Simulation summary

We ran vdW-DF-cx on Pd₃Bi₂Te₂ (No. 156) and found that its ΔEf is -0.3 eV/atom.
When Al2VTe4 (Cmmm) is calculated with r²SCAN+rVV10, the ΔEf is -0.5 eV/atom.
Measurements on HfTiO4 (orthorhombic alpha-PbO2 type, disordered, Pbcn) find a formation enthalpy of -2034 kJ/mol, or -3.513 eV/atom (powder, 298 K, oxide-melt solution calorimetry with tabulated oxide enthalpies). When HfTiO4 (Pmma) is calculated with r²SCAN, the ΔEf is -3.5 eV/atom.
Experimentally, Mg3Sb2 (P-3m1) has a formation enthalpy of -300 kJ/mol (hexagonal, 298 K). We ran r²SCAN on trigonal trimagnesium diantimonide and found that its ΔEf is -0.5 eV/atom.
When SnO (P4/nmm) is measured, the formation enthalpy is -68.4 kcal/mol, or -1.48 eV/atom (single crystal, 298 K). When SnO (tin(II) oxide) (No. 186) is calculated with r²SCAN, the ΔEf is -1.0 eV/atom.
When Sr3InGa3O6(AsO4)2 (P321) is calculated with GGA-PBEsol, the ΔEf is -2.1 eV/atom.
When Ta₂WC₃ (No. 186) is calculated with r²SCAN, the ΔEf is -0.5 eV/atom.
We ran r²SCAN+U on Ba8Y4CuW3O24 (I4/mmm) and found that its ΔEf is -3.1 eV/atom.
We ran r²SCAN on spinel Li₂MgTi₃O₈ and found that its ΔEf is -3.1 eV/atom.
We ran r²SCAN on Sc₆Pd₁₆Si₇ (No. 225) and found that its ΔEf is -0.9 eV/atom.
When Mn₂Sc₃AlO₈ (No. 198) is calculated with r²SCAN+U, the ΔEf is -3.2 eV/atom.
When Cu₄Al₂₀TeS₃₁ (No. 1) is calculated with r²SCAN+rVV10, the ΔEf is -1.1 eV/atom.